Computed values

formula  space group  functional  result  experiment
Ca2Zn3TeS4  I-4m2  HSE  calculated min. direct gap 1.91 eV; volumetric mass density 3.44 g/cm³; energy above the convex hull of competing phases 238 meV/atom  -
MgZnSe2  P-4m2  HSE  calculated min. direct gap 2.94 eV  -
InAlSb2  P-4m2  HSE  calculated min. direct gap 1.20 eV; volumetric mass density 4.99 g/cm³; energy above the convex hull of competing phases 10 meV/atom  -
Mg4CdTe5  R3m  HSE  calculated min. direct gap 2.53 eV  -
MgCdZn2Se4  I-42m  HSE  calculated min. direct gap 2.43 eV  -
LaGaSe2  Pm  HSE  calculated min. direct gap 1.70 eV; volumetric mass density 6.15 g/cm³; energy above the convex hull of competing phases 33 meV/atom  -
BaMgF4  Cmc21  HSEsol  calculated min. direct gap 9.30 eV; volumetric mass density 4.63 g/cm³; energy above the convex hull of competing phases 2 meV/atom  optical gap 9.5 eV (absorption onset from transmission and excitation spectra), density 4.5 g/cm³
monoclinic ZnWO4  -  HSE  calculated min. direct gap 4.44 eV; calculated Eg^SOC 4.41 eV  -
PbAu3O6  R-3  HSE  calculated min. direct gap 0.67 eV  -
kesterite AgCuZnSnSe4  -  HSE  calculated min. direct gap 0.77 eV  AgCuZnSnSe4 (alloy, I-4): band gap 1.12 eV (film)
Rb2CuBr5  I4mm  HSE  calculated min. direct gap 0.97 eV  -
MgZnSnO4  Imma  HSE  calculated min. direct gap 3.98 eV; volumetric mass density 5.63 g/cm³; energy above the convex hull of competing phases -10 meV/atom  -
Ga2S5  C2/m  HSE  calculated min. direct gap 2.51 eV; calculated Eg^SOC 2.08 eV  -
Bi6NpO12  R-3  HSE  calculated min. direct gap 3.17 eV  -
Cd2Zn2TeSe3  C2  HSE  calculated min. direct gap 1.73 eV  -
In2BiSe  P21/c  HSE  calculated min. direct gap 0.06 eV  -
KV3O7  Pmmn  HSE  calculated min. direct gap 1.60 eV  -
Sc2OSe2  Pnma  HSE  calculated min. direct gap 2.37 eV; volumetric mass density 4.45 g/cm³; energy above the convex hull of competing phases 32 meV/atom  -
Nb3SBr6Cl  Cm  HSE  calculated min. direct gap 1.62 eV  -
FePO4  Imma  r2SCAN+U  calculated min. direct gap 2.57 eV  -
wurtzite BP  P63mc  HSE  calculated min. direct gap 3.62 eV  BP (F-43m): smallest direct gap 4.25 eV (film, photo- and electroreflectance)
Ag2HgGeSe2S2  Pmn21  HSE  calculated min. direct gap 1.04 eV; volumetric mass density 5.88 g/cm³  -
RbCu2TaTe4  Ama2  HSE  calculated min. direct gap 1.79 eV  -
Bi3InS6  R3m  HSE06+D3  calculated min. direct gap 1.27 eV; volumetric mass density 6.51 g/cm³; energy above the convex hull of competing phases 52 meV/atom  -
chalcopyrite MgSiP2  -  r2SCANh  calculated min. direct gap 2.08 eV; volumetric mass density 2.29 g/cm³; energy above the convex hull of competing phases -78 meV/atom  band gap 2.2 eV, density 2.3 g/cm³ (chalcopyrite, 298 K, X-ray)
Ge2Te3  C2/m  HSE  calculated min. direct gap 1.00 eV  -
defect chalcopyrite ZnGa2Se4  -  HSE  calculated min. direct gap 2.49 eV; calculated Eg^SOC 2.34 eV; volumetric mass density 5.04 g/cm³; energy above the convex hull of competing phases -26 meV/atom  band gap 2.2 eV (defect chalcopyrite, 298 K, approximate), density 5.1 g/cm³
Sc4SeS5  Cm  HSE  calculated min. direct gap 2.26 eV  -
Zn2TaN3  Cmc21  HSE  calculated min. direct gap 3.55 eV  -
SbO2(OH)  Fdd2  HSE  calculated min. direct gap 3.16 eV; calculated Eg^SOC 3.17 eV  -
Rb2BaO2  P21/c  HSE  calculated min. direct gap 2.92 eV  -
Ca2InPN4  Pmn21  HSE  calculated min. direct gap 2.12 eV  -